Simulation summary

| formula | space group | system | method | remark | result | lab value |
|---|---|---|---|---|---|---|
| Zn2SnGeO6 | R3 | - | r2SCAN meta-GGA | - | harmonic mean of the directional hole effective masses 2.385 m_0 | - |
| MoReS2Te2 | P3m1 | +1.5% biaxial strain in the (0001) plane | PBE+D3(BJ) | - | cell volume per atom 21 A^3/atom | - |
| SiGe | P-3m1 | (11-20) biaxial strain, ε = +0.8% | BLYP | without LO-TO splitting | maximum zone-center phonon frequency (no LO-TO splitting) 444 1/cm | Si0.5Ge0.5 (diamond-type random alloy, Fd-3m): highest zone-centre phonon = 490 cm⁻¹ (film, 300 K, Raman scattering) |
| NiCoLa2 | R3m | 2 GPa | WC | - | computed bandgap energy 0.0 eV | - |
| InScSb2Te6 | - | sheet | PET-OMat-S (machine-learned potential) | - | E_form -0.4 eV atom⁻¹ | - |
| anatase TiO2 | I41/amd | +0.5% biaxial strain in the (110) plane | Buckingham (force field) | - | strain energy Es 0.354 meV/atom; mean in-plane stress σ∥ (positive = tensile) 1.002 GPa | - |
| TaSbSe5 | I4mm | - | DFT-LDA | - | density of states within about 0.2 eV of the Fermi energy 0.441 states/eV per atom | - |
| Sc2LaS4Cl | P4/mmm | - | GGA-PBEsol | - | incompressibility 59 GPa | - |
| AlGa2P2Sb | Imm2 | - | GGA-PBE | - | electron effective mass m* 0.10 m_0 | - |
| FeBi2ScO6 | C2/m | - | GGA-PBEsol | - | cell volume per atom 13 A^3/atom | - |
| ReMo3S8 | Pmm2 | (010) biaxial strain, ε = -1.5% | PBE+D3(BJ) | - | density of states within about 0.4 eV of the Fermi energy 0.229 states/eV per atom; strain energy Es 6.276 meV/atom; mean in-plane stress σ∥ (positive = tensile) -3.765 GPa | - |
| Al2InSc2N5 | R3m | - | MACE-MPA-0+D3(BJ) (machine-learned potential) | without LO-TO splitting | maximum zone-center phonon frequency (no LO-TO splitting) 683 1/cm | - |
| AlGa2InO6 | Cm | 9 GPa | DFT-LDA | - | harmonic mean of the directional hole effective masses 2.626 m_0 | - |
| NiAl | C2/m | keeping the AlCu lattice | GGA-PBE | - | density of states within about 0.2 eV of the Fermi energy 0.445 states/eV per atom; average band velocity magnitude at EF 4.992 10⁵ m/s | - |
| Al2GaInAs3Sb | P2_1 | 6 GPa | PET-MAD-S 1.6 (machine-learned potential) | - | cell volume per atom 24 A^3/atom | - |
| ZnCdTe2 | P3m1 | +1.5% uniaxial deformation along [11-20] | GGA-PBEsol | - | cell volume per atom 31 A^3/atom | - |
| CoNiCu2 | P3m1 | -0.8% biaxial strain in the (0001) plane | GGA-PBE | - | magnetization M 0.5 Bohr magnetons per atom | - |
| Co3NiSi8 | R-3m | at 20 GPa | PW91 | - | density of states within about 0.4 eV of the Fermi energy 0.241 states/eV per atom | - |
| La2CNIBr | - | sheet | r²SCAN+D3(BJ) | doubtful | vacuum work function 4.8 eV | - |
| Mo3NbTi2 | Cmmm | (001) biaxial strain, ε = -1.2% | MACE-MPA-0 (machine-learned potential) | - | cell volume per atom 16 A^3/atom | - |
| ZrHfO4 | Pc | +1% uniaxial deformation along [100] | r2SCAN meta-GGA | - | strain energy Es 0.848 meV/atom; uniaxial stress σ (positive in tension) 2.349 GPa | - |
| MnS2 | Pa-3 | - | AM05 | - | density of states within about 0.4 eV of the Fermi energy 0.718 states/eV per atom; spin polarisation of the electronic states near the Fermi level -93.83 %; maximum atom-resolved spin moment 1.069 μB | MnS2 (pyrite, Pa-3): ordered moment = 5 μB (for Mn) |
| AlNiPtAs | Pmn2_1 | - | rSCAN | doubtful: it includes the strain energy of another functional's geometry | E_form -0.5 eV atom⁻¹ | - |
| Al2TeSe | R3m | - | revPBE+D3(BJ) | - | harmonic mean of the directional hole effective masses 0.309 m_0 | - |